DFT results

Measurements on bulk TlI (Cmcm) find a band gap of 2.79 eV. r2SCAN+rVV10 predicts that an atomically thin sheet of yellow TlI (3-layer) has a theoretical minimum direct band gap of 2.603 eV.

HSE06+D3(BJ) predicts that the (11-20) facet of AgBaAs (P6<sub>3</sub>/mmc) (slab thickness = 6.8 Å) has a theoretical minimum direct band gap of 0.516 eV.

HSE06@PBE gives the (010) surface of CdZnTe2 (Cm) (8.8 Å film) a theoretical minimum direct band gap of 2.293 eV.

Experimentally, bulk SiO2 (P42/mnm) has an optical gap of 8.75 eV (single crystal, 290 K, optical absorption threshold). revTPSS gives the (100) facet of alpha-cristobalite SiO<sub>2</sub> (slab thickness = 5.0 Å) a theoretical minimum direct band gap of 6.069 eV.

As measured, NaSb (P21/c) has a band gap of 0.8 eV (monoclinic, approximate). PBEsol predicts that NaSb (P21/c) has a theoretical minimum direct band gap of 0.602 eV.

In the lab, ZnTe (F-43m) shows a band gap of 2.39 eV (2 K). HSE06 predicts that cubic ZnTe has a theoretical minimum direct band gap of 2.310 eV.

r2SCAN predicts that the (11-20) surface of PbCdSnTe3 (P3m1) (8.8 Å film) has a theoretical minimum direct band gap of 1.112 eV.

r2SCAN predicts that the (110) facet of KCsF<sub>2</sub> (P4/mmm) (slab thickness = 8.6 Å) has a theoretical minimum direct band gap of 5.170 eV.

HSE06@PBE predicts that a sheet of Mg4H2O5 (P-3m1) (2 layers) has a theoretical minimum direct band gap of 4.167 eV.

HSE06@PBE predicts that the (11-20) facet of SiGe (R-3m) (H-passivated thin film, t = 3.9 Å) has a theoretical minimum direct band gap of 2.820 eV.

PW91 predicts that the (11-20) facet of TiSiC<sub>2</sub> (P3m1) (slab thickness = 9.7 Å) has a theoretical minimum direct band gap of 0.959 eV.

PBE0@PBE gives ZnSiN<sub>2</sub> (R3m) a theoretical minimum direct band gap of 2.748 eV.

In experiments on WPbO4 (I41/a), the band gap is 4.7 eV (thermoluminescence and photocurrent). PBE0@PBE gives scheelite-type WPbO<sub>4</sub> a theoretical minimum direct band gap of 5.207 eV.

In the lab, Al0.5In0.5N (alloy, wurtzite, P63mc) shows an optical gap of 2.56 eV (film, sputtered on sapphire, degenerate n-type 10^20-10^21 cm-3, Burstein-Moss shifted). PBEsol gives the (110) surface of InAlN2 (I-42d) (10.0 Å film) a theoretical minimum direct band gap of 1.204 eV.

Experimentally, AlAs (F-43m) has a smallest direct gap of 3.13 eV. HSE06 predicts that zinc-blende AlAs has a theoretical minimum direct band gap of 2.633 eV.

rev-vdW-DF2 gives CdPbSSe (R3m) a theoretical minimum direct band gap of 1.132 eV.

In the lab, bulk NbYO4 (C2/c) shows a band gap of 4.1 eV. HSE06@PBE gives the (001) facet of NbYO<sub>4</sub> (P2/c) (slab thickness = 5.3 Å) a theoretical minimum direct band gap of 6.043 eV.

PW91 predicts that the (10-10) surface of Sn3SeTe2 (P-3m1) (15.1 Å film) has a theoretical minimum direct band gap of 0.152 eV.

HSE06@PBE gives Al6As3SbP2 (Cm) a theoretical minimum direct band gap of 1.868 eV.

In experiments on bulk GaAs0.5Sb0.5 (alloy, F-43m), the band gap is 0.81 eV. PBE+D3(BJ) predicts that the (11-20) surface of CuPt-ordered Ga2AsSb (R3m) (8.5 Å film) has a theoretical minimum direct band gap of 0.831 eV.

As measured, bulk MoSe2 (P63/mmc) has a smallest direct gap of 1.47 eV (single crystal, optical absorption). HSE06@PBE predicts that a sheet of 3R-MoSe2 (R3m) (2 layers) has a theoretical minimum direct band gap of 1.889 eV.

PBEsol gives HfSiO<sub>4</sub> (F-43m) a theoretical minimum direct band gap of 4.831 eV.

TPSS predicts that Ag<sub>2</sub>BrI (R3m) has a theoretical minimum direct band gap of 1.270 eV.

r2SCAN predicts that the (010) facet of Cd<sub>3</sub>S<sub>2</sub>Se (Imm2) (slab thickness = 12.6 Å) has a theoretical minimum direct band gap of 1.681 eV.

HSE06@PBE predicts that an atomically thin sheet of Ga<sub>4</sub>Te<sub>2</sub>SeS (Pm) (2-layer) has a theoretical minimum direct band gap of 1.690 eV.

rSCAN predicts that the (10-10) facet of GaInSc<sub>2</sub>O<sub>6</sub> (P-3m1) (slab thickness = 11.7 Å) has a theoretical minimum direct band gap of 2.595 eV.

Measurements on ZrO2 (tetragonal, P42/nmc) find a smallest direct gap of 5.87 eV (film, nanostructure, 5 nm layers in Al2O3 nanolaminate, Al2O3 absorption subtracted, optical transmission and reflection). HSE06@PBE predicts that the (100) surface of ZrO2 (P42/nmc) (10.8 Å film) has a theoretical minimum direct band gap of 5.439 eV.

Experimentally, bulk GaAs (sphalerite, F-43m) has a band gap of 1.43 eV (at Γ). HSE06@PBE gives the (110) facet of zinc-blende GaAs (slab thickness = 18.3 Å) a theoretical minimum direct band gap of 1.196 eV.

PBEsol predicts that the (001) facet of LiRbF<sub>2</sub> (C2/c) (slab thickness = 7.7 Å) has a theoretical minimum direct band gap of 5.226 eV.

When GeSe (Pnma) is measured, the smallest direct gap is 1.15 eV (single crystal, room-temperature absorption). LDA predicts that α-GeSe (Pnma) has a theoretical minimum direct band gap of 0.806 eV.

Experiment gives bulk AlP (F-43m) a smallest direct gap of 3.62 eV. PBE0@PBE predicts that the (10-10) facet of wurtzite AlP (P6<sub>3</sub>mc) (slab thickness = 16.8 Å) has a theoretical minimum direct band gap of 3.362 eV.

PBE predicts that the (010) facet of Al<sub>2</sub>GeSiO<sub>7</sub> (Cm) (slab thickness = 11.8 Å) has a theoretical minimum direct band gap of 2.933 eV.